Simulation summary

monoclinic TiSn$_{3}$S$_{4}$Se$_{4}$ (Cm, no. 8), uniaxially strained by -3% along [100] / PET-OMAD-S (machine-learned potential) / V/N 23 Å³ per atom
trigonal PbSi$_{2}$ (P3m1, no. 156) / DFT-LDA / V/N 25 Å³ per atom
In2Sb2SeTe5 (Cm) / DFT-LDA / V/N 30 Å³ per atom
trigonal Ga$_{2}$NP (P3m1, no. 156) / MACE-MPA-0 (machine-learned potential) / V/N 16 Å³ per atom
tetragonal ZrTiN$_{2}$ (P4/mmm, no. 123), biaxially strained by +2.4% in the (001) plane / GGA-PBE / V/N 11 Å³ per atom
Hf2SnGeO8 (Immm), at 5 GPa / GGA-PBEsol / V/N 11 Å³ per atom
InAlSb2 (P3m1), +2% uniaxial strain along [11-20] / PET-OMAD-S (machine-learned potential) / V/N 32 Å³ per atom
beta′-AgZn (Pm-3m), +2.25% uniaxial strain along [110] / GGA-PBE (remark: doubtful: the k-mesh, or the interpolation on it, may be too coarse) / V/N 16 Å³ per atom [measured: unstrained AgZn (Pm-3m): volume 15.72 Å³/atom (diffraction)]
trigonal GaAlNSb (P3m1, no. 156) / SevenNet-l3i5 (machine-learned potential) / V/N 19 Å³ per atom
trigonal Sn$_{7}$Si (P3m1, no. 156), biaxially strained by +1.5% in the (0001) plane / GFN1-xTB (tight binding) / V/N 33 Å³ per atom
ScTaMo4 (F-43m) / PET-OMat-S (machine-learned potential) / V/N 18 Å³ per atom
WMo3N2 (Imm2), -0.8% biaxial strain in the (100) plane / PET-OMat-S (machine-learned potential) / V/N 12 Å³ per atom